Calculated properties

wurtzite MgO (P63mc), +0.8% uniaxial strain along [0001]
functional: rigid-ion Morse (force field)
average volume per atom: 12 Å³/atom
lab value: unstrained MgO (Fm-3m): volume = 9.34 Å³/atom (300 K, diffraction)

Si2GeO6 (C222), -2% uniaxial strain along [100]
functional: DFT-PBEsol
average volume per atom: 15 Å³/atom